crystal  space group  case  theory  remark  result  experimental value
SrO$_{2}$  I4/mmm  -  DFT (r2SCAN)  without LO-TO splitting  highest Γ-point phonon frequency 928 cm⁻¹  highest zone-centre phonon 865 cm⁻¹ (powder, Raman)
Li$_{2}$SrNi$_{2}$Si$_{2}$  R-3m  -  DFT (r2SCAN)  -  net spin moment 0.0 μB per atom  -
CuAu-type LiBi  -  -  DFT (PBEsol)  -  logarithmically averaged phonon energy ħω_log including SOC 7.7 meV; intrinsic London penetration depth including spin-orbit interaction 36 nm; superconducting coherence length in the clean limit, including spin-orbit coupling 694 nm; Fermi-surface variation of the superconducting energy gap Δ, spin-orbit interaction included 28 %; electron–phonon coupling constant times mean square phonon energy, including spin–orbit coupling 91 meV²  -
CaPbTe$_{2}$  P4/mmm  -  derived from perturbation theory for the dielectric response (r2SCAN)  -  largest principal refractive index 3.71; average Born effective charge of Pb 5.48 e  -
NaSbTe2  R-3m  -  r2SCAN+rVV10  -  frequency of the softest optical mode at the Brillouin-zone center 64 cm⁻¹; maximum zone-center phonon frequency with LO-TO splitting 183 cm⁻¹  -
Y$_{3}$Co$_{4}$Ga$_{7}$  Immm  -  DFT (r2SCAN)  -  mass per unit volume 7.12 g cm⁻³; energy relative to competing phases 81 meV/atom; cohesive energy per atom 4.10 eV atom⁻¹; total DOS at the Fermi energy 0.47 per eV per atom  -
RbLaS2  R-3m, #166  -  hybrid DFT (HSE06)  -  calculated E$_{g}$^dir 3.74 eV  -
KAlSi  I4$_{1}$md  -  DFT (r2SCAN)  -  atomic volume 26 Å³ per atom  -
LiHfNSe  Pmmn  -  DFT (r2SCAN)  -  high-frequency dielectric constant 6.67  -
Mo3Mn  Pm-3n  -  DFT (r2SCAN)  -  net spin moment 0.0 μB per atom  -
KMgAs  P4/nmm  -  r2SCAN+rVV10  -  mass per unit volume 2.91 g cm⁻³; energy relative to competing phases -125 meV/atom; cohesive energy per atom 2.79 eV atom⁻¹  -
Rb$_{2}$Te$_{3}$  Pnma  -  DFT (r2SCAN)  without LO-TO splitting  highest Γ-point phonon frequency 158 cm⁻¹  -
LiSr$_{2}$PdH$_{5}$  Pmmm  -  r2SCAN+rVV10  -  mass per unit volume 4.39 g cm⁻³; energy relative to competing phases 41 meV/atom; cohesive energy per atom 2.99 eV atom⁻¹; total DOS at the Fermi energy 0.21 per eV per atom  -
PdHg$_{2}$  I4/mmm  -  r2SCAN+rVV10  -  atomic volume 19 Å³ per atom  -
NaLi3S2  Pmc21  -  r2SCAN+rVV10  -  mass per unit volume 1.89 g cm⁻³; energy relative to competing phases 42 meV/atom; cohesive energy per atom 3.44 eV atom⁻¹  -
SrUO4  Pbcm  -  hybrid DFT (HSE06)  -  calculated E$_{g}$^dir 4.04 eV  -
NaCaNbS$_{4}$  Pnma  -  a learned potential, on a structure that the potential relaxed and DFT didn't  -  mean atomic volume of the structure optimised with a machine-learned potential and not with DFT 25.85 Å³ per atom; formation energy from a machine-learning potential on its own relaxed structure without DFT relaxation -1.459 eV atom⁻¹; MLP-predicted formation energy with respect to competing phases for a structure relaxed by the MLP only, without DFT 89 meV/atom  -
K4MgAs2  R-3m  -  r2SCAN+rVV10  -  atomic volume 38 Å³ per atom  -
Ir$_{3}$As$_{13}$  R-3  -  DFT (r2SCAN)  -  mass per unit volume 7.96 g cm⁻³; energy relative to competing phases 115 meV/atom; cohesive energy per atom 3.92 eV atom⁻¹  -
RaGaSiH  P3m1  -  DFT (r2SCAN)  -  atomic volume 22 Å³ per atom  -
TlICl  P4/nmm  -  r2SCAN+rVV10  -  net spin moment 0.0 μB per atom  -
Ta$_{2}$Nb  Cmme  -  DFT (PBE)  -  ΔH$_{f}$ 0.0 eV atom⁻¹  -
SrCo$_{2}$Ge$_{2}$O$_{7}$  Cmcm  -  DFT (r2SCAN)  -  calculated E$_{g}$^dir 1.44 eV  -
PdCl$_{2}$  Immm  -  hybrid DFT (HSE06)  -  calculated E$_{g}$^dir 2.52 eV  -
MgCd(OH)$_{4}$  P-3m1  -  r2SCAN+rVV10  -  net spin moment 0.0 μB per atom  -
Pd$_{4}$ZnAl$_{3}$  P4/mmm  -  DFT (r2SCAN)  -  mass per unit volume 8.40 g cm⁻³; energy relative to competing phases 19 meV/atom; cohesive energy per atom 4.41 eV atom⁻¹; total DOS at the Fermi energy 0.32 per eV per atom  -
Rh$_{2}$IrPt$_{4}$Cu$_{2}$  Immm  -  DFT (PBEsol)  -  net spin moment 0.0 μB per atom  -
LiTaWO$_{6}$  R3  -  hybrid DFT (HSE06)  -  calculated E$_{gap}$ 4.4 eV  -
BaAcTe$_{2}$  P4/mmm  -  r2SCAN+rVV10, from the optical spectrum  -  Drude plasma frequency 3.87 eV  -
MoSeS  P-6m2  temperature: 300, bands: hse06, carriers: holes, doping: 19  perturbation theory (r2SCAN)  -  AMSET input high-frequency relative permittivity 12.5  -
Hg$_{2}$Zn$_{3}$(CN)$_{4}$Cl$_{2}$  Cm  -  r2SCAN, of the electrons alone, at long wavelengths  -  optical birefringence 0.542; optical refractive index 1.734  -
anti-K2NiF4-type K$_{4}$OBr$_{2}$  -  -  Slack's formula on r2SCAN+rVV10's elastic constants  -  κ$_{L}$ (Slack, 300 K) 1.2 W/m-K  -